Simulation summary

ordered GeSe₀.₈S₀.₂ [C2/m, monoclinic]; HSEsol; average volume per atom 21 Å^3/atom
Sc₅PbB₈Bi [P3m1, trigonal]; r2SCAN+rVV10; average volume per atom 13 Å^3/atom
Ga₁₅MnY₁₆O₄₈ [P1, triclinic]; r2SCANh; average volume per atom 11 Å^3/atom
Au₂KCs₃Br₂ [P4/mmm, tetragonal]; r2SCAN+rVV10; average volume per atom 36 Å^3/atom
SrAu5 [P6/mmm]; r2SCAN meta-GGA; average volume per atom 21 Å^3/atom [lab value: volume = 21.10 Å³/atom (diffraction)]
Ir [C2/m]; r2SCAN meta-GGA; average volume per atom 15 Å^3/atom [lab value: Ir (Fm-3m): volume = 14.15 Å³/atom (diffraction)]
RhAuS₂ [R3m, rhombohedral]; r2SCAN+rVV10; average volume per atom 18 Å^3/atom
Zr6Pb2C3Bi4 [C2/m]; r2SCAN meta-GGA; average volume per atom 23 Å^3/atom
NbScC₂ [I4₁/amd, tetragonal]; r2SCAN meta-GGA; average volume per atom 12 Å^3/atom
Ta₃Zn₄NF₂₀ [C2/m, monoclinic]; r2SCAN meta-GGA; average volume per atom 16 Å^3/atom
MoTa [Pm3̄m, cubic]; r2SCAN meta-GGA; average volume per atom 17 Å^3/atom
ordered Mg₀.₅Zn₀.₅Te [P4̄m2, tetragonal]; HSEsol; average volume per atom 30 Å^3/atom
Mo₅In₂O₁₀ [P1̄, triclinic]; r2SCAN meta-GGA; average volume per atom 14 Å^3/atom
MgSc₂N [R3̄m, rhombohedral]; r2SCAN meta-GGA; average volume per atom 18 Å^3/atom
SrCa3P2I2 [R-3m]; r2SCAN meta-GGA; average volume per atom 31 Å^3/atom
InCl [P4/nmm, tetragonal]; r2SCAN+rVV10; average volume per atom 28 Å^3/atom [lab value: InCl (P213): volume = 29.56 Å³/atom (diffraction)]
AlYTeS₂ [P3̄m1, trigonal]; HSE06+D3; average volume per atom 26 Å^3/atom
WNb₅Li₆OF₃₅ [P1, triclinic]; optB86b-vdW; average volume per atom 12 Å^3/atom
calcite-type FeBO₃ [R3̄c, rhombohedral]; r2SCAN meta-GGA; average volume per atom 9 Å^3/atom [lab value: volume = 8.95 Å³/atom (diffraction)]
ordered GeTe₀.₈₇₅Se₀.₁₂₅ [R3m, rhombohedral]; r2SCAN+rVV10; average volume per atom 27 Å^3/atom
Hf3WC4 [R-3m]; r2SCAN meta-GGA; average volume per atom 12 Å^3/atom
Cs₃PF₆Te [P4/mbm, tetragonal]; r2SCAN+rVV10; average volume per atom 29 Å^3/atom
Al₇InMn₃SrTe₁₆ [P1, triclinic]; r2SCAN meta-GGA; average volume per atom 34 Å^3/atom
Ga₅Pt₃Ge [P3m1, trigonal]; r2SCAN meta-GGA; average volume per atom 18 Å^3/atom